Computed values

Crystal & Symmetry & Case & measured & Method & Remark & Result \\
\hline
fcc aluminium & - & - & volume = 16.60 Å³/atom (diffraction) & PBE & - & volume 16.4 Å³/atom \\
alpha-calcium metal & - & -4.5% (001) biaxial strain & - & PBE+D3(BJ) & - & density of states within about 0.2 eV of the Fermi level 1.231 states/eV per atom; mean Fermi velocity 3.331 10⁵ m/s; Drude plasma energy (mean over directions) 3.671 eV; Drude plasma energy (in the basal plane) 3.718 eV; Drude plasma energy (along c) 3.576 eV; resistivity times mean free path, ρλ (mean over directions) 13.57 10⁻¹⁶ Ω m² \\
tin silicide (SnSi$_3$) & #156 & - & - & PET-OMAD-S (machine-learned potential) & - & bulk modulus 70 GPa \\
cubic perovskite potassium zinc trifluoride & - & - & volume = 13.29 Å³/atom (diffraction) & PBE & - & volume 14.1 Å³/atom \\
delta-hafnium(III) nitride & - & - & C44 = 150 GPa (rock salt), Poisson's ratio = 0.25 (cubic), Debye temperature = 421 K (B1, calorimetric, computed per mole of metal atoms, not per mole of all atoms, low-temperature specific heat) & LDA & - & elastic constant C44 127.1 GPa; Poisson's ratio (Hill average) 0.259; longitudinal speed of sound in a polycrystal 6.166 km/s; transverse speed of sound in a polycrystal 3.515 km/s; elastic Debye temperature 521.0 K \\
silicon(IV) oxide (SiO$_2$) & #9 & - & - & PBEsol & - & lowest optical phonon at the zone centre (negative if imaginary) 39.66 cm⁻¹ \\
hafnium titanium carbide (Hf$_2$TiC$_3$) & #164 & - & - & PBE & - & volume 11.6 Å³/atom \\
antifluorite dilithium telluride & - & +2.4% [111] uniaxial strain & - & HSE06 & - & calculated band gap 3.55 eV \\
RuTi$_2$C$_2$N & #164 & - & - & LDA & - & calculated band gap 0.00 eV \\
CaF2 & Fm-3m & +3% biaxial strain in the (001) plane & unstrained CaF2 (cubic, Fm-3m): thermal conductivity = 9.71 W/(m K) (single crystal, 309 K); unstrained CaF2 (fluorite, Fm-3m): thermal conductivity = 9.71 W/(m K), thermal conductivity = 10 W/(m K) (273 K) & PBEsol & - & lowest optical phonon at the zone centre (negative if imaginary) 221.6 cm⁻¹; mean lattice thermal conductivity at 300 K 5.207 W/(m K); lattice thermal conductivity across the c axis at 300 K 5.295 W/(m K); lattice thermal conductivity along the c axis at 300 K 5.032 W/(m K); mean lattice thermal conductivity at 300 K with a single isotope of each element 5.220 W/(m K) \\
wurtzite boron monophosphide & - & pressure: 4 GPa & BP (zincblende, F-43m) at ambient pressure: electron mass = 0.67 m_e (300 K) & GFN1-xTB (tight binding) & doubtful & mean electron effective mass 0.55 m_e \\
cubic cadmium monosulfide & #216 & -1.2% (001) biaxial strain & unstrained CdS (zincblende, F-43m): band gap = 2.4 eV (300 K, direct) & PBEsol & doubtful & calculated smallest direct gap 0.989 eV \\
TiTaW2 & Cmm2 & - & - & r2SCAN & - & volume 16.6 Å³/atom \\
ZrMo$_2$ Laves phase & - & - & - & r2SCAN & - & density of states within about 0.2 eV of the Fermi level 0.513 states/eV per atom; Drude plasma energy (mean over directions) 5.108 eV; resistivity times mean free path, ρλ (mean over directions) 11.94 10⁻¹⁶ Ω m² \\
zirconium ruthenium carbide (Zr$_2$RuC) & #194 & - & - & WC & - & calculated band gap 0.00 eV \\
strontium difluoride (SrF$_2$) & #225 & in the unit cell of BaF$_2$ & - & PBEsol & - & mean distance to the nearest neighbour 2.655 Å; mean distance from the Sr site to its 8 nearest neighbours 2.655 Å \\
AgAl3 & P63/mmc & - & - & r2SCAN & - & density of states within about 0.2 eV of the Fermi level 0.411 states/eV per atom \\
fcc copper & - & -1.6% (001) biaxial strain & unstrained Cu (Fm-3m): volume = 11.58 Å³/atom (diffraction) & EAM (force field) & - & volume 11.7 Å³/atom \\
zinc-blende aluminium antimonide & - & - & band gap = 1.58 eV (indirect) & HSE06 & - & calculated band gap 1.74 eV \\
Ti-Nb-Al compound Ti$_2$NbAl$_5$ & #123 & - & - & PBEsol & - & volume 15.7 Å³/atom \\
211 MAX phase Nb$_2$AlC & - & -1.5% (10-10) biaxial strain & - & PET-OMat-S (machine-learned potential) & - & energy relative to the unstrained cell 6.899 meV/atom; mean in-plane stress, positive in tension -5.157 GPa \\
PbZnS2 & P-4m2 & - & - & PBEsol & without LO-TO splitting & highest zone-center phonon frequency 282 cm-1 \\
ceria (ceric oxide) & #225 & +1% [111] uniaxial strain & - & PBEsol & doubtful & mean electron effective mass 3.24 m_e \\
palladium gold gallium antimonide (PdAuGaSb) & #156 & - & - & r2SCAN & - & density of states within about 0.2 eV of the Fermi level 0.326 states/eV per atom; mean Fermi velocity 8.802 10⁵ m/s \\
WVC2 & R3m & - & - & LAK & - & calculated band gap 0.00 eV \\
Ta3NbC4 & Pm-3m & - & - & PET-OMAD-S (machine-learned potential) & - & transverse speed of sound in a polycrystal 3.391 km/s; elastic Debye temperature 506.8 K \\
Ga3BP4 & P-43m & - & - & PBEsol & doubtful & mean electronic relative permittivity 11.16; mean lattice thermal conductivity at 300 K 46.85 W/(m K); mean lattice thermal conductivity at 300 K with a single isotope of each element 49.68 W/(m K); long-wavelength refractive index (mean over directions) 3.341 \\
Ge3Si & P3m1 & -1.5% biaxial strain in the (0001) plane & - & PBEsol0 & - & calculated band gap 1.20 eV \\
AgBiTe2 & R-3m & - & - & WC & - & density of states within about 0.2 eV of the Fermi level 0.201 states/eV per atom; mean Fermi velocity 5.482 10⁵ m/s \\
AuCd-type MoPt & - & - & - & vdW-DF & doubtful: the average over energy may be far from the value at the Fermi level itself, and can even change the other way & density of states within about 0.2 eV of the Fermi level 0.800 states/eV per atom \\
indium aluminum antimonide (In$_2$AlSb$_3$) & #44 & - & - & PBEsol & doubtful: the gap is so narrow that the bands may be inverted & hole mass (harmonic mean over directions) 0.044 m_e \\
potassium copper telluride (KCuTe) & #129 & - & - & LDA & without LO-TO splitting & highest zone-center phonon frequency 158 cm-1 \\